{"compound": "MgCoCrO₄", "space_group": "P4₁22", "method": "r2SCAN", "rigidity modulus [GPa]": 77, "elastic modulus [GPa]": 205}
{"compound": "Co5Pt4", "space_group": "I4/mmm", "system": "(301) surface", "method": "r2SCAN", "surface energy [J/m²]": 1.87}
{"compound": "sinhalite (MgAlO(BO₃))", "method": "a hybrid's calculation of manganese's light (HSE06 ΔSCF on r²SCAN+U's structure, scaled to measurement)", "E_em(Mn²⁺) [eV]": 1.65}
{"compound": "Sc₃Bi₂N₂", "space_group": "R3̄m", "method": "r2SCAN", "incompressibility [GPa]": 57}
{"compound": "CaIr₂O₄", "space_group": "Fd3̄m", "method": "HSE06", "theoretical bandgap energy [eV]": 2.91}
{"compound": "Ba₃Sr₄O₇", "space_group": "Immm", "method": "r2SCAN", "theoretical bandgap energy [eV]": 2.88}
{"compound": "AlVO₃", "space_group": "R3̄", "system": "(011̄2)-oriented surface", "method": "r2SCAN", "surface energy [J/m²]": 1.57}
{"compound": "HgGa₂O₄", "space_group": "Pnma", "system": "(001)-oriented surface", "method": "r2SCAN", "valence band maximum below the vacuum level [eV]": 6.27}
{"compound": "CuHf₃N₃Se₂", "space_group": "R3̄m", "method": "r2SCAN", "mass density [g cm⁻³]": 9.83, "energy relative to competing phases [meV/atom]": 43, "cohesive energy (E_coh) [eV/atom]": 6.27}
{"compound": "BaU₄Pt₅", "space_group": "Cmcm", "method": "r2SCAN", "mean atomic volume [Å³/atom]": 24.4}
{"compound": "Fe9Ga", "space_group": "P4/m", "method": "r2SCAN", "maximum on-site magnetic moment [μ_B]": 2.83, "magnetization [T]": 2.28, "spin polarization ratio at the Fermi energy (absolute value) [%]": 46, "energy of the lowest non-ferromagnetic order relative to the ferromagnetic state [meV per magnetic atom]": 72}
{"compound": "Cs₂PdAu₂", "space_group": "Cmce", "system": "(010)-oriented surface", "method": "r²SCAN+rVV10", "surface energy [J/m²]": 0.29}
{"compound": "CsRbCa₂TiTa₂O₁₀", "space_group": "P2₁", "method": "r2SCAN", "incompressibility [GPa]": 59}
{"compound": "Zr2CBi2", "space_group": "P63/mmc", "method": "r2SCAN", "ΔH_f [eV/atom]": -0.65}
{"compound": "Al₂Te₃", "space_group": "Cc", "system": "(111)-oriented surface", "method": "r²SCAN+rVV10", "remark": "may be polar", "surface energy [J/m²]": 0.52}
{"compound": "CsHf12RhZn3Bi4", "space_group": "Amm2", "method": "r²SCAN+rVV10", "rigidity modulus [GPa]": 29, "elastic modulus [GPa]": 75}
{"compound": "RbDyTe2", "space_group": "R-3m", "method": "HSE06", "remark": "4f levels left out", "theoretical bandgap energy [eV]": 1.94}
{"compound": "Li₂Al₂W₃TeO₁₆", "space_group": "P1", "system": "neutral V_O center", "method": "r2SCAN", "vacancy-induced change in total magnetic moment [μ_B]": 0.00}
{"compound": "Li4TlBiO6", "space_group": "P2/c", "method": "G0W0 with spin-orbit coupling", "theoretical bandgap energy [eV]": 1.65}
{"compound": "Y₂Mg₁₁Si", "space_group": "P4/nmm", "system": "Hᵢ center", "method": "r2SCAN", "E_bind (single H interstitial) [eV]": 1.14, "excess volume of the cell with one added H atom over the pristine cell [Å³]": -0.6, "net spin moment change of the simulation cell after inserting one hydrogen atom [μ_B]": -1.65}
{"compound": "Mn₃O(SeO₃)₃", "space_group": "C2/m", "system": "(100)-oriented surface", "method": "r2SCAN", "workfunction [eV]": 4.70}
{"compound": "Ta8Au3C4", "space_group": "P-3m1", "system": "(0001) surface, slab: large", "method": "RPBE", "adsorption energy of atomic hydrogen at the GGA-RPBE level [eV]": 0.21}
{"compound": "CuGaGeSiP₄", "space_group": "Pc", "method": "SCAN", "ΔH_f [eV/atom]": -0.27}
{"compound": "Cd₅(SH)S₄Cl", "space_group": "Pmn2₁", "system": "(010)-oriented surface, against: Si", "method": "HSE06, as a correction to r²SCAN+rVV10", "IP (HSE06) [eV]": 8.13, "EA (HSE06) [eV]": 5.71}
{"compound": "CuNiTe", "space_group": "P4/nmm", "method": "r2SCAN", "rigidity modulus [GPa]": 37, "elastic modulus [GPa]": 99}
{"compound": "TaAsO₄", "space_group": "I4̄", "method": "r2SCAN", "mass density [g cm⁻³]": 5.98, "cohesive energy (E_coh) [eV/atom]": 5.97}
{"compound": "Ni₂TaSi", "space_group": "P6₃/mmc", "system": "(101̄1)-oriented surface, no spin", "method": "PBEsol", "surface energy [J/m²]": 2.83}
{"compound": "CaYAl", "space_group": "P63/mmc", "method": "r2SCAN", "rigidity modulus [GPa]": 34, "elastic modulus [GPa]": 82}
{"compound": "Ir₆ZnAl₅", "space_group": "Cmmm", "method": "r2SCAN", "ΔH_f [eV/atom]": -0.95}
{"compound": "Ag₁₅Al₁₆Se₂₄S₈Br", "space_group": "P1", "method": "r²SCANh", "theoretical bandgap energy [eV]": 2.51}
{"compound": "KRh2P2", "space_group": "I4/mmm", "method": "r2SCAN", "mass density [g cm⁻³]": 5.09, "cohesive energy (E_coh) [eV/atom]": 4.55, "electronic density of states at the Fermi level N(E_F) [per eV per atom]": 0.268}
{"compound": "CaBiO₂Cl", "space_group": "I4mm", "system": "(107)-oriented surface", "method": "r²SCAN+rVV10", "surface energy [J/m²]": 0.57}